formula & space group & system & method & remark & result & lab value \\
\hline
PbBi2Te4 & - & nanosheet & HSE06@PBE & - & conduction band minimum below the vacuum level 4.13 eV & - \\
ordered Mo0.75W0.25S2 & Pmm2, No. 25 & (010) plane strained biaxially by -1.6% & PBE+D3(BJ) & - & volume 16.8 A^3/atom & - \\
MgZnSi2O6 & R3 & -3.6% uniaxial strain along [11-20] & PBE & doubtful & hole effective mass (harmonic mean over directions) 2.123 m₀ & - \\
GeSSe & P3m1, No. 156 & +0.5% [1-100] uniaxial strain & PBE+D3 & - & lowest optical phonon frequency at Γ (imaginary shown as negative) 145.8 cm^-1 & - \\
Sc3SnN & Pm-3m & - & PET-OMat-S (machine-learned potential) & - & isotropic shear modulus μ (Hill approximation) 66.79 GPa; E_VRH 164.8 GPa; elastic tensor component C11 196.0 GPa; elastic tensor component C12 56.69 GPa; elastic tensor component C44 64.95 GPa; ν_VRH 0.234 & - \\
RbCeOSe & Pmm2 & - & SevenNet-l3i5 (machine-learned potential) & - & volume 33.3 A^3/atom & - \\
InAlO3 & R32 & - & PBEsol & without LO-TO splitting & maximum zone-center phonon frequency (no LO-TO splitting) 678 cm^-1 & - \\
InGaS3 & R3c & - & PBE & - & elastic tensor component C44 9.29 GPa & - \\
SnO & Pmn21, No. 31 & (010) plane strained biaxially by -1.2% & rVV10 & - & maximum distance from O to its first-shell neighbors 2.186 angstrom; relative change in the (010) interplanar spacing 0.602 % & - \\
K3ZnCl5 & I4/mcm, No. 140 & - & PBEsol & - & volume 27.1 A^3/atom & - \\
Sr2CuO3 & Immm, No. 71 & (001) plane strained biaxially by -2.4% & PET-OMat-S (machine-learned potential) & - & volume 14.4 A^3/atom & unstrained Sr2CuO3 (Immm): volume 14.54 Å³/atom (diffraction) \\
Mg2Zn2SSe3 & P3m1, No. 156 & (0001) plane strained biaxially by +1% & PET-MAD-S 1.6 (machine-learned potential) & - & volume 24.0 A^3/atom & - \\
GaP & R-3m, No. 166 & - & r²SCAN & - & εs 12.2 & GaP (F-43m): static permittivity 10.7 (table mostly at 300 K) \\
Mg3ZnO4 & Cmmm & -3% biaxial strain in the (001) plane & PBEsol+D3(BJ) & - & volume 8.9 A^3/atom & - \\
RbAgF3 & Pm-3m, No. 221 & I4/mcm symmetry prior to optimization & SevenNet-0 (machine-learned potential) & - & ΔEf -1.84 eV per atom & - \\
sinoite (Si2N2O) & - & under 10 GPa pressure & HSE06@PBE & - & calculated E_gap 6.97 eV & - \\